Al2In3N4As (No. 44) by DFT (r2SCAN) -> a 3.425 Å, b-axis length 3.580 Å, lattice constant c 25.14 Å, D_calc 5.704 g cm⁻³, mean nearest-neighbour (NN) spacing 2.077 Å, min. In–1NN distance 2.156 Å
Al3In4P4Sb3 (No. 160) by DFT (r2SCAN) -> a 4.250 Å, lattice constant c 73.02 Å, D_calc 4.490 g cm⁻³, mean nearest-neighbour (NN) spacing 2.524 Å
cubic pyrochlore Ta2Ca2O7, -0.8% [111] uniaxial strain by hybrid DFT (HSE06) -> a 10.43 Å, D_calc 6.497 g cm⁻³, mean nearest-neighbour (NN) spacing 2.046 Å, min. Ta–1NN distance 1.964 Å, maximum first-shell bond length around tantalum 1.975 Å, mean transverse strain ε_trans 0.177 %; vs experiment: unstrained Ta2Ca2O7 (pyrochlore, Fd-3m): a = 10.42 Å
BiAl2Rb2AsH2 (No. 6), -1.6% [010] uniaxial strain by hybrid DFT (HSE06) -> a 7.026 Å, b-axis length 12.71 Å, lattice constant c 7.424 Å, D_calc 4.098 g cm⁻³, mean nearest-neighbour (NN) spacing 2.173 Å, min. Al–1NN distance 1.657 Å
C2H2N2S2 (No. 61) by r2SCAN+D3(BJ) -> a 8.036 Å, b-axis length 13.04 Å, lattice constant c 8.579 Å, D_calc 1.746 g cm⁻³, mean nearest-neighbour (NN) spacing 1.284 Å, min. H–1NN distance 1.039 Å; vs experiment: a = 8.249, b = 13.075, c = 8.623 Å (296 K, diffraction, on the paper's own axes)
Al2NiFe (No. 123) by DFT-PBEsol -> a 2.869 Å, lattice constant c 5.610 Å, D_calc 6.059 g cm⁻³, mean nearest-neighbour (NN) spacing 2.452 Å
AlGaIn2N4 (No. 38) by DFT (r2SCAN) -> a 3.317 Å, b-axis length 6.639 Å, lattice constant c 9.522 Å, D_calc 6.056 g cm⁻³, mean nearest-neighbour (NN) spacing 1.985 Å
In2Ag2STe3 (No. 5), at a pressure of 6 GPa by hybrid DFT (HSE06) -> a 13.13 Å, b-axis length 6.276 Å, lattice constant c 6.007 Å, D_calc 6.455 g cm⁻³, mean nearest-neighbour (NN) spacing 2.546 Å, min. Ag–1NN distance 2.445 Å
Hg3Be3SeTe5 (No. 156) by DFT (r2SCAN) -> a 4.241 Å, lattice constant c 21.43 Å, D_calc 6.695 g cm⁻³, mean nearest-neighbour (NN) spacing 2.521 Å, min. Se–1NN distance 2.214 Å, maximum first-shell bond length around selenium 2.214 Å
PtTbC2 (No. 38), +2% [100] uniaxial strain by DFT-PBEsol -> a 3.665 Å, b-axis length 4.672 Å, lattice constant c 6.433 Å, D_calc 11.40 g cm⁻³, mean nearest-neighbour (NN) spacing 1.887 Å, min. C–1NN distance 1.371 Å
Hf2WS2Se4 (P3m1), -1.2% uniaxial strain along [1-100] by rev-vdW-DF2 -> a 3.449 Å, lattice constant c 19.79 Å, D_calc 7.437 g cm⁻³, mean nearest-neighbour (NN) spacing 2.590 Å, min. W–1NN distance 2.481 Å, maximum first-shell bond length around tungsten 2.497 Å
stannite Cu2MnSnS4 (I-42m), +1% uniaxial strain along [001] by DFT-PBEsol -> a 5.397 Å, lattice constant c 10.79 Å, D_calc 4.532 g cm⁻³, mean nearest-neighbour (NN) spacing 2.308 Å, min. Cu–1NN distance 2.276 Å, maximum first-shell bond length around copper 2.276 Å; vs experiment: unstrained Cu2MnSnS4 (I-42m): a = 5.548, c = 10.844 Å (single crystal, 293 K, single-crystal X-ray diffraction); unstrained Cu2MnSnS4 (tetragonal, I-42m): density 4.38 g/cm³